First-principles data

Crystal, Symmetry, System, observed, Method, Remark, Result
CuCdAlS3, "Cm, monoclinic", ε_biax = -1% in the (001) plane, -, r2SCAN meta-GGA, without LO-TO splitting, highest optical phonon frequency at Γ 472 cm^-1
LiAgCu, "Imm2, orthorhombic", -, -, HSE06 hybrid DFT, without LO-TO splitting, highest optical phonon frequency at Γ 347 cm^-1
Mg2Cd2STe3, Cm, -, -, r2SCAN meta-GGA, without LO-TO splitting, highest optical phonon frequency at Γ 281 cm^-1
Li7TaO6, "R3, rhombohedral", uniaxial strain ε = +2.4% along [0001], -, QSGW, -, calculated minimum direct energy gap 8.373 eV
Fe2CoIr6, "P-31m, trigonal", -, -, SevenNet-l3i5 (machine-learned potential), -, G_VRH 111.8 GPa; Hill Young's modulus E_H 288.6 GPa; frequency of the highest optical mode at Γ in the computed cell 298.6 cm^-1; FeIr2–CoIr2 mixing energy (P-3m1 endmembers as reference) 0.733 meV/atom; isotropic Poisson ratio (VRH) 0.290; polycrystalline longitudinal sound velocity 4.571 km s⁻¹
HfZrNbN2, R3m, -, -, MS0, -, density of states within about 0.2 eV of the Fermi energy 0.349 states/eV per atom
Sc2HfIr2, P-3m1, -, -, LAK, -, density of states within about 0.2 eV of the Fermi energy 0.562 states/eV per atom
CdHg2Zn2Se5, R3m, +2.4% biaxial strain in the (0001) plane, -, MS-PBEl, -, V/N 27.9 Å^3/atom
Ga3AlP2Sb2, "Cmm2, orthorhombic", uniaxial strain ε = +4.5% along [001], -, SevenNet-0 (machine-learned potential), without LO-TO splitting, highest optical phonon frequency at Γ 364 cm^-1
Sc2InYN4, "P4mm, tetragonal", -, -, PET-MAD-S 1.6 (machine-learned potential), -, V/N 12.6 Å^3/atom
Ga3TeSe2, "Cm, monoclinic", ε_biax = +0.5% in the (001) plane, -, rVV10, -, V/N 28.0 Å^3/atom
CuGaSn, "Fmmm, orthorhombic", -, -, r2SCAN meta-GGA, -, density of states within about 0.2 eV of the Fermi energy 0.365 states/eV per atom; isotropically averaged Drude plasma energy 8.271 eV; (ρλ)_avg over directions 8.613 10⁻¹⁶ Ω m²
Li2InGaSe4, I-4, +2% uniaxial strain along [001], -, DFT (PBEsol), -, "lowest ω_opt(Γ) (< 0 if imaginary) 61.25 cm^-1; orientationally averaged electronic relative permittivity ε_r,∞ 6.069; direction-averaged n(0) 2.464; extraordinary minus ordinary refractive index 0.105"
In2Al3N3P2, "R3m, rhombohedral", -, -, PET-OMAD-S (machine-learned potential), without LO-TO splitting, highest optical phonon frequency at Γ 692 cm^-1
ordered Mg0.75Zn0.25O, "Pmmm, orthorhombic", -, -, HSE06 hybrid DFT, -, V/N 9.4 Å^3/atom
T′-La2PdO4, "I4/mmm, tetragonal", keeping the La2CuO4 lattice, -, vdW-DF2, -, density of states within about 0.2 eV of the Fermi energy 0.512 states/eV per atom
Co2SnGe2, "P-3m1, trigonal", -, -, SCAN, -, density of states within about 0.2 eV of the Fermi energy 0.486 states/eV per atom
LaScGe2O7, C2, -, -, r2SCAN meta-GGA, -, electron effective mass 0.50 m_0
CdAg6Al, "P-6m2, hexagonal", -, -, MACE-MPA-0 (machine-learned potential), -, incompressibility 78 GPa
A15 Mo3Sn, "Pm-3n, cubic", ε_biax = -1.6% in the (110) plane, -, HSE06 hybrid DFT, -, calculated band gap E_g 0.00 eV
CuV2O6, "P-1, triclinic", -, "ordered moment 0.72 μB (for Cu, assuming one of two possible magnetic structures, extrapolated to 0 K, by neutron diffraction, on a powder)", PBEsol+SOC, -, largest local spin magnetic moment μ_spin 0.543 μ_B; maximum on-site orbital magnetic moment (absolute value) 0.041 μ_B
Rb2InH5, "I4mm, tetragonal", -, -, HSE06 hybrid DFT, -, electron effective mass 0.72 m_0
SrSn4Se5, "Immm, orthorhombic", -, -, rev-vdW-DF2, doubtful: the gap is so narrow that the bands may be inverted, electron effective mass 0.14 m_0
YAu5, "P-62m, hexagonal", -, -, PET-OMat-S (machine-learned potential), -, incompressibility 106 GPa